DFT results

compound & space group & case & measured & functional & remark & result \\
\hline
triclinic copper manganese oxide CuMnO2 & No. 2 & - & ordered moment = 3.05 μB (triclinic, magnetically ordered, powder, for Mn, earlier neutron diffraction) & vdW-DF2 & - & hole effective mass (harmonic mean over directions) 1.789 m0; maximum local spin moment 3.480 μ_B \\
monoclinic Se4Si3 & No. 12 & - & - & PET-OMAD-S (machine-learned potential) & - & E_form -0.15 eV atom⁻¹ \\
cinnabar (HgS) & P3221 & - & band gap = 2.0 eV & HSE06+D3 & - & calculated direct band gap 2.614 eV; hole effective mass (harmonic mean over directions) 1.198 m0 \\
trigonal tin telluride SnTe2 & No. 164 & - & - & GGA-PBEsol & without LO-TO splitting & ω_max(Γ) 147 cm^-1 \\
tetragonal Zr2CrAg intermetallic & No. 123 & - & - & N12 & - & E_form 0.03 eV atom⁻¹ \\
monoclinic tin platinum oxide SnPtO4 & No. 10 & - & - & RPA@r2SCAN & doubtful: it includes the strain energy of another functional's geometry & E_form -1.20 eV atom⁻¹ \\
CrFe5Ga2 & I4/mmm & - & - & GGA-PBEsol & - & minimum optical phonon frequency ω_min at the Γ point (imaginary modes negative) 163.8 cm^-1 \\
In2Ga2P3As & P3m1 & - & - & r²SCAN & - & E_form -0.38 eV atom⁻¹ \\
tetragonal FeCoIn intermetallic & No. 107 & - & - & r²SCAN & without LO-TO splitting & ω_max(Γ) 267 cm^-1 \\
tetragonal Co3Cu5 intermetallic & No. 123 & - & - & MACE-MPA-0 (machine-learned potential) & - & K_0 149 GPa \\
rhombohedral COS & No. 160 & -1% biaxial strain in the (10-10) plane & - & HSE06+D3 & - & calculated direct band gap 6.342 eV \\
orthorhombic strontium titanium oxide SrTiO3 & No. 38 & - & SrTiO3 (cubic perovskite): smallest direct gap = 3.75 eV (298 K, Gamma-Gamma) & DD-r2SCANH & - & calculated direct band gap 4.136 eV \\
tetragonal CCl6Sr6Te & No. 123 & - & - & r²SCAN & - & ρ_calc 3.297 g/cm3; average nearest-neighbor distance 2.891 Å; lattice parameter a 6.077 Å; c-axis length 11.98 Å; mean first-shell distance ⟨R⟩ for the Sr site 2.987 Å \\
orthorhombic Ag2CdGeS2Se2 & No. 42 & - & - & HISS+SOC & - & calculated E_gap 1.54 eV \\
RuCu & Pm-3m & - & - & MS-B86bl & - & E_form 0.45 eV atom⁻¹ \\
Hf3Mo2Se9Te & P3m1 & - & - & rVV10 & - & E_form -0.83 eV atom⁻¹ \\